{"compound": "Zn₄CdMgS₆", "space_group": "#160", "method": "DFT-LDA", "volume [Å³ per atom]": 20}
{"compound": "Ba2ZrGeO6", "space_group": "Amm2", "method": "MACE-MPA-0 (machine-learned potential)", "volume [Å³ per atom]": 15}
{"compound": "klockmannite CuSe", "system": "+1% biaxial strain parallel to (0001)", "method": "PET-MAD-S 1.6 (machine-learned potential)", "volume [Å³ per atom]": 20, "lab value": "unstrained CuSe (P63/mmc): volume 19.31 Å³/atom (diffraction)"}
{"compound": "CrVSe₂", "space_group": "#12", "method": "DFT (PBE)", "volume [Å³ per atom]": 18}